cubic BAs (F-43m, cubic) by r²SCAN+rVV10 → static dielectric constant 9
LBO (LiB3O5) by rev-vdW-DF2 → volume 9 Å³/atom; vs expt.: volume 8.98 Å³/atom (173 K, diffraction)